Calculated properties

Q: What does MACE-MPA-0 (machine-learned potential) give for Rb2TlSbO4 (Imm2) (remark: without LO-TO splitting)?
A: The top optical phonon is 706 cm-1.

Q: What does PBEsol give for FeC2 (iron dicarbide) (Immm)?
A: The density is 5.941 g/cm³, the mean distance to the nearest neighbour is 1.564 Å, the lattice constant a is 2.539 Å, the lattice constant b is 4.079 Å, the lattice constant c is 4.311 Å and the mean distance from the C site to its first shell of neighbours is 1.376 Å.

Task: estimate the LAK result for B31 nickel monosilicide (+3% (001) biaxial strain).
Answer: density of states within about 0.2 eV of the Fermi level 0.270 states/eV per atom, energy relative to the unstrained cell 17.62 meV/atom and mean in-plane stress, positive in tension 7.009 GPa

Q: What does LDA give for LaMo2Sn2C (P4/mmm) (remark: doubtful: it includes the strain energy of another functional's geometry)?
A: The energy of formation is -0.22 eV/atom.

Task: estimate the PBEsol result for CsK2BiF6 (R3).
Answer: mean electron mass 1.18 m_e

Task: estimate the PBEsol result for V2Ni (Fmmm) ((010) biaxial strain, ε∥ = +2%, ε⊥ = 0).
Answer: density of states within about 0.2 eV of the Fermi level 1.051 states/eV per atom, mean Fermi velocity 3.242 10⁵ m/s, energy relative to the unstrained cell 13.97 meV/atom and mean in-plane stress, positive in tension 8.796 GPa

Q: What does PBEsol give for Ca2CdNSb (P4/mmm) (remark: without LO-TO splitting)?
A: The top optical phonon is 464 cm-1.

Q: What does LDA give for Rb2MgZn2Se4 (C2/m)?
A: The mean electron mass is 0.17 m_e.

Task: estimate the HSE06 result for MgPb4Te4Se (C2/m).
Answer: mean distance from Te to its 6 nearest neighbours 3.189 Å

Task: estimate the PBEsol result for Mg6AgZn (I4/mmm).
Answer: elastic constant C33 44.04 GPa, elastic constant C44 33.79 GPa, Poisson's ratio (Hill average) 0.342, longitudinal speed of sound in a polycrystal 4.475 km/s, transverse speed of sound in a polycrystal 2.195 km/s and elastic Debye temperature 270.1 K

Q: What does HSE06 give for CaRh2Zn2B (P4/mmm)?
A: The calculated band gap is 0.00 eV.

Task: estimate the PBEsol result for Lu2Si2O7 (lutetium pyrosilicate) (C2/m) (-3% (100) biaxial strain).
Answer: volume 12.1 Å³/atom
In the lab, unstrained Lu2Si2O7 (C2/m) shows a volume of 12.51 Å³/atom (293 K, diffraction).

Task: estimate the r2SCAN result for BaMg2O3 (Immm) (at 8 GPa).
Answer: longest distance from Mg to its first shell of neighbours 2.066 Å and change in volume -5.851 %

Task: estimate the LDA result for CdAl4As4Se (R3m).
Answer: energy of formation -0.48 eV/atom

Q: What does r2SCAN+rVV10+SOC give for Be3Hg5S6Se2 (P3m1)?
A: The volume is 21.6 Å³/atom.

Q: What does MACE-MPA-0 (machine-learned potential) give for HfAu (P4/nmm)?
A: The volume is 19.2 Å³/atom.

Task: estimate the HSE06 result for Co2ZnGe (Cmmm).
Answer: density of states within about 0.4 eV of the Fermi level 0.370 states/eV per atom and highest zone-centre vibration of the computed cell 287.8 cm⁻¹

Task: estimate the PBEsol result for MgScAlO4 (Imma) (remark: without LO-TO splitting).
Answer: top optical phonon 675 cm-1
In the lab, MgScAlO4 (alloy, R-3m) shows a highest zone-centre phonon of 840 cm⁻¹ (polarised Raman scattering).

Task: estimate the BLYP result for MgWS4 (P2/c) (-4.5% (100) biaxial strain).
Answer: energy relative to the unstrained cell 29.10 meV/atom and mean in-plane stress, positive in tension -4.804 GPa

Q: What does HSE06 give for MgCdZn2S4 (Amm2)?
A: The calculated band gap is 2.87 eV.

Q: What does MS0 give for CdZnPb2Sb4 (I-4) (remark: doubtful: it includes the strain energy of another functional's geometry)?
A: The energy of formation is 0.04 eV/atom.

Task: estimate the HSE06 result for BaLaAgS3 (Cmcm) (uniaxially strained by -1.5% along [001]).
Answer: volume 26.2 Å³/atom

Task: estimate the r2SCAN+D3(BJ) result for VSnS2Te2 (P3m1) (remark: without LO-TO splitting).
Answer: top optical phonon 351 cm-1

Q: What does RS-DDH give for LiO (P42/mnm) (-3% biaxial strain in the (001) plane)?
A: The calculated band gap is 7.63 eV.
When unstrained LiO (P63/mmc) is measured, the optical gap is 3.0 eV (powder, 295 K, UV/Vis diffuse reflectance).